SevenNet-l3i5 (machine-learned potential) predicts that ScTi$_2$LaO$_6$ [Cm, no. 8] has a volume of 13 Å³/atom.

PBE+U predicts that HgZnSSe [P3m1] has a lowest optical phonon at the zone centre (negative if imaginary) of 32.09 cm⁻¹.

HSE06@PBE gives ZrHfS$_4$ [I$\bar{4}$m2, no. 119] a computed band gap of 1.3 eV.

MEAM (force field) gives PdCo [R$\bar{3}$m, no. 166] a volume of 13 Å³/atom.

DFT (PBE) gives GaMg$_6$LiO$_8$ [P4/mmm, no. 123] a lattice constant a of 4.233 Å, a lattice constant c of 8.490 Å, a density of 3.826 g/cm³, a mean distance to the nearest neighbour of 2.042 Å, a shortest distance from O to its first shell of neighbours of 1.926 Å and a longest distance from O to its first shell of neighbours of 2.318 Å.

DFT (PBE) predicts that RuBiO$_3$ [R3c, no. 161] has a volume of 12 Å³/atom.

DFT (PBE) gives a sheet of Bi2Se3 a lattice constant a of 4.179 Å, a mean distance to the nearest neighbour of 2.922 Å, a height between the outermost atoms of 7.040 Å, a shortest distance from Se to its first shell of neighbours of 2.876 Å and a longest distance from Se to its first shell of neighbours of 3.105 Å.

DFT (PBEsol) predicts that GaIn$_2$PAs$_2$ [Cm, no. 8] has a shear modulus (Hill average) of 33.02 GPa and a Young's modulus (Hill average) of 84.39 GPa.

GW (G₀W₀@PBE) predicts that thortveitite-type yttrium disilicate has a computed smallest direct gap of 6.874 eV.

r2SCAN meta-GGA predicts that Al$_4$SiO$_8$ [C2/m, no. 12] (at 1.5 GPa) has a lattice constant a of 11.72 Å, a lattice constant b of 2.850 Å, a lattice constant c of 9.018 Å, a density of 3.578 g/cm³, a mean distance to the nearest neighbour of 1.759 Å and a mean distance from the Al site to its first shell of neighbours of 1.846 Å. As measured, Al4SiO8 (2:1 mullite, Pbam) at ambient pressure has a density of 3.125 g/cm³ (298 K, X-ray diffraction).

DFT (PBE) gives NbTaV$_2$O$_8$ [C222, no. 21] (-4.5% biaxial strain in the (001) plane, other dimensions held) a density of states within about 0.4 eV of the Fermi level of 0.458 states/eV per atom, a spin polarisation near the Fermi level of 85.98 %, a largest spin moment on one atom of 1.666 μB, an energy relative to the unstrained cell of 60.70 meV/atom and a mean in-plane stress, positive in tension of -17.98 GPa.

DFT (PBE) predicts that ZrHf$_2$O$_6$ [P$\bar{3}$m1, no. 164] (at 10 GPa) has a hole mass (harmonic mean over directions) of 0.714 m_e.

PBE+D3(BJ) gives rock-salt lithium chloride [Fm$\bar{3}$m, no. 225] (-2% biaxial strain in the (001) plane) a volume of 16 Å³/atom. As measured, unstrained LiCl (Fm-3m) has a volume of 17.00 Å³/atom (diffraction).

PBE+D3(BJ) gives Al2NP [P3m1] a volume of 15 Å³/atom.

vdW-DF-cx predicts that NbFeAs$_2$Cl$_2$ [P$\bar{6}$m2, no. 187] (+1% biaxial strain in the (0001) plane) has a volume of 18 Å³/atom.

SevenNet-l3i5 (machine-learned potential) predicts that HfTa3NbC5 [I4mm] (-1.5% biaxial strain in the (100) plane) has an energy relative to the unstrained cell of 9.114 meV/atom and a mean in-plane stress, positive in tension of -8.596 GPa.

SevenNet-0 (machine-learned potential) predicts that lithium orthotitanate (Li$_4$TiO$_4$) [Cmcm, no. 63] has a volume of 10 Å³/atom.

HSE06@PBE predicts that Zn$_2$SSe [P3m1, no. 156] (-2.25% uniaxial strain along [0001], other dimensions held) has a computed smallest direct gap of 2.789 eV.

SevenNet-0 (machine-learned potential) predicts that W$_6$C$_5$ [C2/m, no. 12] (+0.5% uniaxial strain along [100]) has an energy relative to the unstrained cell of 0.066 meV/atom and a uniaxial stress, positive in tension of 0.346 GPa.

HSE06 hybrid DFT gives In4GeO8 [C2/m] a computed band gap of 2.7 eV.

EAM (force field) predicts that Al$_2$CuAg [Cm, no. 8] (remark: doubtful: it relaxed to a cell whose proportions differ from the given one's by over 8%) has a lowest optical phonon at the zone centre (negative if imaginary) of 93.71 cm⁻¹.

r²SCAN+D4 predicts that a freestanding sheet of BiSbSe$_2$Te has an ionization energy of 5.7 eV.

r2SCAN meta-GGA predicts that AlIn$_4$NP$_4$ [R3m, no. 160] has a density of 4.592 g/cm³, a mean distance to the nearest neighbour of 2.402 Å, a lattice constant a of 3.983 Å, a lattice constant c of 49.29 Å and a mean distance from the In site to its first shell of neighbours of 2.479 Å.

r2SCAN meta-GGA predicts that palladium monogermanide (PdGe) [Pmma, no. 51] (remark: doubtful) has a mean Fermi velocity of 6.857 10⁵ m/s.

PET-MAD-S 1.6+D3(BJ) (machine-learned potential) predicts that Al$_3$As$_2$P [P3m1, no. 156] has a volume of 22 Å³/atom.

HSE06@PBE gives Al$_2$YLaO$_6$ [R32, no. 155] (+1% biaxial strain in the (0001) plane, other dimensions held) a computed band gap of 6.7 eV.

rev-vdW-DF2 gives WMo3Te8 [Pmm2] (+2% uniaxial strain along [001]) an energy relative to the unstrained cell of 3.513 meV/atom and a uniaxial stress, positive in tension of 2.240 GPa.

DFT (PBE) gives WCs$_2$I$_6$ [Fm$\bar{3}$m, no. 225] a density of states within about 0.2 eV of the Fermi level of 1.288 states/eV per atom, a shear modulus (Hill average) of 4.16 GPa, a Young's modulus (Hill average) of 10.67 GPa, an elastic constant C11 of 11.94 GPa, an elastic constant C12 of 6.39 GPa and an elastic constant C44 of 5.45 GPa.

PW91 gives rock-salt indium nitride [Fm$\bar{3}$m, no. 225] (+1.6% biaxial strain in the (001) plane) an energy relative to the unstrained cell of 4.982 meV/atom and a mean in-plane stress, positive in tension of 3.713 GPa.

LDA (VWN) predicts that NbTaC$_2$ [P$\bar{6}$, no. 174] (at 10 GPa) has a computed band gap of 0.0 eV.

DFT (PBE) gives MnCuO$_2$ [P$\bar{1}$, no. 2] (on the lattice of NaMnO2) (remark: doubtful: the cells may differ in a second way, such as a distortion that only some of them made, so their differences needn't come from the stated change) a computed band gap of 0.0 eV.

PET-OMat-S (machine-learned potential) predicts that GaMnCu$_2$Te$_4$ [I$\bar{4}$, no. 82] (+1.6% biaxial strain in the (001) plane, other dimensions held) has an energy relative to the unstrained cell of 4.312 meV/atom and a mean in-plane stress, positive in tension of 1.498 GPa.